DFT results

Formula  Space group  Case  Functional  Remark  Result  lab value
Pb4 S4 Se1 Zn1  R3m  -  HSE06  -  density 7.223 g/cm³; mean distance to the nearest neighbour 2.788 Å; lattice constant a 4.111 Å; lattice constant c 51.90 Å; mean distance from the Zn site to its 6 nearest neighbours 2.756 Å  -
Sc2 Zn1  I4/mmm  -  r2SCAN  -  density 4.104 g/cm³; mean distance to the nearest neighbour 2.873 Å; lattice constant a 3.297 Å; lattice constant c 11.56 Å; mean distance from the Zn site to its 12 nearest neighbours 3.014 Å  -
Pb1 S3 Zr1  Pm$\bar{3}$m  -  HSE06  -  density 5.344 g/cm³; mean distance to the nearest neighbour 2.690 Å; lattice constant a 4.968 Å; mean distance from the S site to its 2 nearest neighbours 2.484 Å  -
Pt1 S6 Se2 Zr3  R$\bar{3}$m  -  r2SCAN  -  density 4.833 g/cm³; mean distance to the nearest neighbour 2.515 Å; lattice constant a 7.512 Å; lattice constant c 17.27 Å; mean distance from the Pt site to its 6 nearest neighbours 2.440 Å  -
As1 Mg1 Sb1 Si1  I2$_1$2$_1$2$_1$  -  r2SCAN  -  density 3.883 g/cm³; mean distance to the nearest neighbour 2.502 Å; lattice constant a 6.074 Å; lattice constant b 6.216 Å; lattice constant c 11.29 Å; mean distance from the Mg site to its 4 nearest neighbours 2.721 Å  -
C2 V3  Cmcm  -  PBEsol  -  density 6.174 g/cm³; mean distance to the nearest neighbour 1.987 Å; lattice constant a 2.901 Å; lattice constant b 9.298 Å; lattice constant c 7.055 Å; mean distance from the V site to its 4 nearest neighbours 2.073 Å  -
In3AlGa2P3Sb3  P31m  -  r2SCAN  -  density 4.909 g/cm³; mean distance to the nearest neighbour 2.490 Å; lattice constant a 7.357 Å; lattice constant c 6.993 Å; mean distance from the P site to its 4 nearest neighbours 2.536 Å  -
Ag1 Au1 K2 Te2  C2/m  -  PBEsol  -  density 4.821 g/cm³; mean distance to the nearest neighbour 2.916 Å; lattice constant a 15.88 Å; lattice constant b 5.008 Å; lattice constant c 5.530 Å; β of the conventional cell 91.80 °  -
Bi1 La4 S7  P$\bar{4}$m2  -  r2SCAN  -  density 5.641 g/cm³; mean distance to the nearest neighbour 2.908 Å; lattice constant a 4.114 Å; lattice constant c 17.20 Å; mean distance from the Bi site to its 8 nearest neighbours 3.187 Å  -
Ba1 Cu1 In1 S3  Cmcm  -  r2SCAN  -  density 5.136 g/cm³; mean distance to the nearest neighbour 2.530 Å; lattice constant a 3.962 Å; lattice constant b 13.20 Å; lattice constant c 10.19 Å; mean distance from the In site to its 6 nearest neighbours 2.670 Å  -
Co1 Ni1 Si1  P4/nmm  -  PBEsol  -  density 7.230 g/cm³; mean distance to the nearest neighbour 2.240 Å; lattice constant a 3.400 Å; lattice constant c 5.789 Å; mean distance from the Ni site to its 9 nearest neighbours 2.540 Å  -
Mo1 Re1 S2 Se2  R3m  -  r2SCAN+D3(BJ)  -  density 7.336 g/cm³; mean distance to the nearest neighbour 2.436 Å; lattice constant a 3.260 Å; lattice constant c 37.20 Å; mean distance from the Re site to its 6 nearest neighbours 2.446 Å  -
Al3 Ga1 N3 Sb1  Cm  -  r2SCAN  -  density 4.123 g/cm³; mean distance to the nearest neighbour 1.980 Å; lattice constant a 12.06 Å; lattice constant b 3.158 Å; lattice constant c 8.078 Å; β of the conventional cell 124.6 °  -
Sc2Hg3Sb4  P-43m  +1.2% uniaxial strain along [110]  r2SCAN  -  density 6.793 g/cm³; mean distance to the nearest neighbour 2.856 Å; shortest distance from Sc to its first shell of neighbours 2.850 Å; longest distance from Sc to its first shell of neighbours 2.869 Å; mean transverse strain -0.456 %  -
Al2 Ba1 O6 Sn1  P4/mmm  -  r2SCAN  -  density 6.322 g/cm³; mean distance to the nearest neighbour 2.005 Å; lattice constant a 3.801 Å; lattice constant c 7.379 Å; mean distance from the Sn site to its 12 nearest neighbours 2.552 Å  -
Co2 Fe1  Cmmm  -  PBEsol  not the ground state  density 9.408 g/cm³; mean distance to the nearest neighbour 2.423 Å; lattice constant a 3.470 Å; lattice constant b 10.20 Å; lattice constant c 3.466 Å; mean distance from the Co site to its 12 nearest neighbours 2.436 Å  -
Ag1 Gd1 O2  P6$_3$/mmc  -  PBEsol  -  density 7.327 g/cm³; mean distance to the nearest neighbour 2.095 Å; lattice constant a 3.564 Å; lattice constant c 12.24 Å; mean distance from the Ag site to its 2 nearest neighbours 2.026 Å  -
AgNiCuAl  Pmmm  -  r2SCAN  -  density 8.119 g/cm³; mean distance to the nearest neighbour 2.585 Å; lattice constant a 3.516 Å; lattice constant b 3.789 Å; lattice constant c 3.947 Å; mean distance from the Ag site to its 12 nearest neighbours 2.654 Å  -
WCu  Pmma  -  PBEsol  -  density 15.12 g/cm³; mean distance to the nearest neighbour 2.615 Å; lattice constant a 4.334 Å; lattice constant b 2.681 Å; lattice constant c 4.675 Å; mean distance from the Cu site to its 12 nearest neighbours 2.674 Å  -
Mo1 S4 Se2 Ti2  P3m1  -  rev-vdW-DF2  -  density 4.409 g/cm³; mean distance to the nearest neighbour 2.471 Å; lattice constant a 3.318 Å; lattice constant c 18.88 Å; mean distance from the Ti site to its 6 nearest neighbours 2.437 Å  -
Cu1 Ir3 La2 Tl4  P$\bar{4}$m2  -  r2SCAN  -  density 12.60 g/cm³; mean distance to the nearest neighbour 2.820 Å; lattice constant a 4.179 Å; lattice constant c 13.09 Å; mean distance from the Tl site to its first shell of neighbours 2.814 Å  -
Ga3 In5 Se8  Pm  -  PBEsol  -  density 6.090 g/cm³; mean distance to the nearest neighbour 2.573 Å; lattice constant a 4.477 Å; lattice constant b 4.012 Å; lattice constant c 21.48 Å; β of the conventional cell 90.24 °  -
Ba1 Cu1 Mg1  P4/nmm  -  r2SCAN  -  density 4.112 g/cm³; mean distance to the nearest neighbour 2.949 Å; lattice constant a 4.353 Å; lattice constant c 9.597 Å; mean distance from the Cu site to its 4 nearest neighbours 2.730 Å  -
Nb2 Ta5  I4/mmm  -  r2SCAN  -  density 14.32 g/cm³; mean distance to the nearest neighbour 2.859 Å; lattice constant a 3.303 Å; lattice constant c 23.18 Å; mean distance from the Nb site to its 13 nearest neighbours 3.027 Å  -
Mg2MoO5  Cmcm  -  r2SCAN  -  density 3.949 g/cm³; mean distance to the nearest neighbour 1.926 Å; lattice constant a 3.827 Å; lattice constant b 9.966 Å; lattice constant c 9.901 Å; mean distance from the Mo site to its 6 nearest neighbours 1.922 Å  -
Pt3 S8 Sn1  C2/m  -  r2SCAN+D3(BJ)  -  density 6.670 g/cm³; mean distance to the nearest neighbour 2.403 Å; lattice constant a 10.84 Å; lattice constant b 7.146 Å; lattice constant c 6.174 Å; β of the conventional cell 90.14 °  -
hexagonal zinc telluride  P6$_3$mc  -  PBEsol  -  density 5.776 g/cm³; mean distance to the nearest neighbour 2.620 Å; lattice constant a 4.269 Å; lattice constant c 7.029 Å; shortest distance from Zn to another atom 2.620 Å  a = 4.27, c = 6.99 Å (diffraction); ZnTe (zincblende, F-43m): density 5.72 g/cm³ (300 K)
Hg3 Se1 Te4 Zn2  Immm  -  r2SCAN  -  density 8.597 g/cm³; mean distance to the nearest neighbour 2.876 Å; lattice constant a 4.113 Å; lattice constant b 5.845 Å; lattice constant c 21.24 Å; mean distance from the Zn site to its 6 nearest neighbours 2.871 Å  -
Co5 Ni1 O8  F$\bar{4}$3m  -  r2SCAN  -  density 5.737 g/cm³; mean distance to the nearest neighbour 1.911 Å; lattice constant a 8.229 Å; mean distance from the O site to its 4 nearest neighbours 1.973 Å  -
Cr1 Rh2 Zr1  Pmmm  -  r2SCAN  -  density 9.227 g/cm³; mean distance to the nearest neighbour 2.743 Å; lattice constant a 3.570 Å; lattice constant b 4.165 Å; lattice constant c 4.224 Å; mean distance from the Cr site to its 12 nearest neighbours 2.825 Å  -
Hg1 Mn8 Ta3  P3m1  -  PBEsol  -  density 12.87 g/cm³; mean distance to the nearest neighbour 2.464 Å; lattice constant a 4.739 Å; lattice constant c 7.845 Å; mean distance from the Hg site to its 16 nearest neighbours 2.823 Å  -
Ag1 Co1 Nb4 W2  R$\bar{3}$m  -  r2SCAN  -  density 11.32 g/cm³; mean distance to the nearest neighbour 2.728 Å; lattice constant a 4.542 Å; lattice constant c 22.32 Å; mean distance from the Ag site to its 8 nearest neighbours 2.828 Å  -